Computed values

[DFT (PBEsol)] Sb4S3SeTe2, 2D form, uniaxial ΔL/L0 = +2.4% along the in-plane direction orthogonal to a shortest lattice vector: theoretical band gap = 0.50 eV
[HSE06@PBE] MgPbSe2 (P3m1, no. 156): theoretical band gap = 1.52 eV
[r2SCAN meta-GGA] cubic zirconium nitride, uniaxially strained by +3% along [001], zero transverse strain: theoretical band gap = 0.00 eV [measured: unstrained ZrN (NaCl type, Fm-3m): band gap 0 eV (a metal, no gap)]
[HSE06 hybrid DFT] AlSc2N3 (C2/m, no. 12): theoretical band gap = 1.63 eV
[HSE06+D3(BJ)] LiMgAs (P4/nmm), on the lattice of LiMgSb: theoretical band gap = 0.00 eV
[DFT (PBEsol)] Al2Ba3Si2 (Immm, no. 71), +0.5% (001) biaxial strain: theoretical band gap = 0.00 eV
[PBE0@PBE] Ge2SSe (Pmc21), +1.5% biaxial strain in the (001) plane: theoretical band gap = 2.29 eV [measured: unstrained Ge2SSe (alloy, Pnma): band gap 1.28 eV (optical absorption)]
[PBE0@PBE] elpasolite BiNaCs2F6, lattice parameters set to Cs2NaYF6 values: theoretical band gap = 7.24 eV
[RPBE] GeSi3O8 (C2, no. 5), under biaxial strain of +2% in the (001) plane, other dimensions fixed: theoretical band gap = 4.83 eV
[DFT (PBE)] cristobalite-type boron arsenate (I-4, no. 82), -0.75% (110) biaxial strain: theoretical band gap = 4.60 eV
[GLLB-SC] ZrTiBa2O6 (P4/mmm, no. 123), under 4.5 GPa pressure: theoretical band gap = 3.96 eV [measured: ZrTiBa2O6 (alloy, Pm-3m) at ambient pressure: band gap 3.3 eV (diffuse reflectance)]
[DFT (PBE)] Ta3AlC2 (P63/mmc), -1.2% biaxial strain in the (10-10) plane: theoretical band gap = 0.00 eV